First-principles data

According to PBEsol, Na2CuNbS4 [#121] has a static dielectric constant of 9.9. At the r²SCAN level, mercury selenide (HgSe) [#136] shows a formation energy of -0.22 eV per atom. Experiment gives HgSe (α, F-43m) a formation enthalpy of -57.011 kJ/mol (298 K). At the r²SCAN level, SnSi2 [#74] (pressurized to 2 GPa) shows a calculated band gap of 0.00 eV. At the r²SCAN level, RbTlGe2Cl6 [#146] (remark: doubtful: it relaxed to a cell whose proportions differ from the given one's by over 8%) shows a bulk modulus of 8 GPa. According to HISS, ordered AlSnSe1.5S0.5 [#42] (under uniaxial strain of -4.5% in the [010] direction, other dimensions fixed) has a density of states within about 0.2 eV of the Fermi level of 0.197 states/eV per atom, an energy relative to the unstrained cell of 9.353 meV/atom and a uniaxial stress, positive in tension of -2.946 GPa. According to TPSSh, InAlPAs [R3m] (at 3 GPa) has a calculated smallest direct gap of 2.201 eV. At the PBEsol level, AgErTe2 [#166] (remark: doubtful) shows a density of states within about 0.2 eV of the Fermi level of 1.984 states/eV per atom. At the PET-OMat-S (machine-learned potential) level, ordered Ba2Zn0.5Cd0.5As2 [#8] (remark: doubtful: this method may have relaxed the cell to another structure than the given one) shows a formation energy of -0.92 eV per atom. According to PBEsol, VAlC2 [P3m1] has an elastic constant C13 of 104.5 GPa, an elastic constant C33 of 280.8 GPa, an elastic constant C44 of 92.29 GPa, a Drude plasma energy (mean over directions) of 3.642 eV, a Drude plasma energy (in the basal plane) of 3.392 eV and a Drude plasma energy (along c) of 4.097 eV. At the PBEsol level, sodium cadmium phosphate (NaCdPO4) [#82] (remark: without LO-TO splitting) shows a highest zone-center phonon of 993 cm⁻¹. At the SCAN+rVV10 level, La3ZnIn2 [#123] shows a formation energy of -0.59 eV per atom. According to HSE06+D3(BJ), TiMo3S4Te4 [P3m1] (-0.5% uniaxial strain along [11-20]) has a volume of 19.9 Å³ per atom. According to LDA, AgIn2S3I [#8] has a volume of 26.3 Å³ per atom. At the PBEsol level, BaNiF6 [R-3m] shows a static dielectric constant of 9.4. At the r²SCAN level, ScRu3C [#221] shows a phonon-limited resistivity at 300 K of 13.2 μΩ cm. According to M06-2X, ordered Mg0.5Zn0.5O [#156] has a calculated smallest direct gap of 6.847 eV. Experimentally, Mg0.5Zn0.5O (alloy, P63mc) has a band gap of 4.5 eV (film). At the PBEsol level, HfNiRhIn [#216] shows an elastic Debye temperature of 264.0 K. According to PBEsol, Lu2HfO5 [Cmcm] has a hole mass (harmonic mean over directions) of 1.588 m_e, a shear modulus (Hill average) of 56.79 GPa, a Young's modulus (Hill average) of 152.3 GPa, a Poisson's ratio (Hill average) of 0.341 and a longitudinal speed of sound in a polycrystal of 5.224 km/s. At the PBEsol level, RbTlCuAuI4 [#5] (-0.5% [100] uniaxial strain) shows a calculated band gap of 2.20 eV. According to PBEsol, Na2BaS2 [I4/mmm] (remark: doubtful) has an electron effective mass of 0.57 electron masses. At the PET-OMat-S (machine-learned potential) level, BaSr2O3 [#164] shows a bulk modulus of 76 GPa. At the PET-OMAD-S (machine-learned potential) level, V4InC2As [#187] shows a shear modulus (Hill average) of 100.9 GPa, a Young's modulus (Hill average) of 252.5 GPa, an elastic constant C11 of 285.4 GPa, an elastic constant C12 of 93.16 GPa, an elastic constant C13 of 121.8 GPa and an elastic constant C33 of 275.2 GPa. At the r²SCAN+D3(BJ) level, AlPSSe3 [P1] shows a static dielectric constant of 8.0. According to r²SCAN, Zr2AlC [#194] (using the Ta2AlC cell parameters) has a resistivity from phonons at 300 K (in the basal plane) of 23.85 μΩ cm, a resistivity from phonons at 300 K (along c) of 51.45 μΩ cm, an electron-phonon coupling constant λ of 0.422 and an electrons' mean free path at 300 K of 5.458 nm. According to PET-MAD-S 1.6+D3(BJ) (machine-learned potential), ordered ZrS1.5Se0.5 [#12] has a bulk modulus of 35 GPa. At the PBEsol+DMFT level, TlMgRhI6 [#149] shows a calculated band gap of 1.64 eV. According to optB88-vdW, Cs2TeF4Cl2 [#139] (remark: doubtful) has an electron effective mass of 2.07 electron masses. According to PBEsol, TaVGe2Si2 [#12] has a formation energy of -0.34 eV per atom. At the HSE06 level, CsRbLi2ZrSe4 [#3] shows a calculated smallest direct gap of 3.440 eV. At the HSE06 level, Hg7S3Te4 [#44] shows a calculated band gap of 0.00 eV. According to MACE-MPA-0 (machine-learned potential), AgCu2AsTe4 [#121] has an elastic constant C44 of 11.59 GPa, a Poisson's ratio (Hill average) of 0.377, a longitudinal speed of sound in a polycrystal of 3.079 km/s, a transverse speed of sound in a polycrystal of 1.369 km/s and an elastic Debye temperature of 149.9 K. At the PBEsol level, Cs4Mg2Cd2As3P [Fmm2] shows a formation energy of -0.56 eV per atom.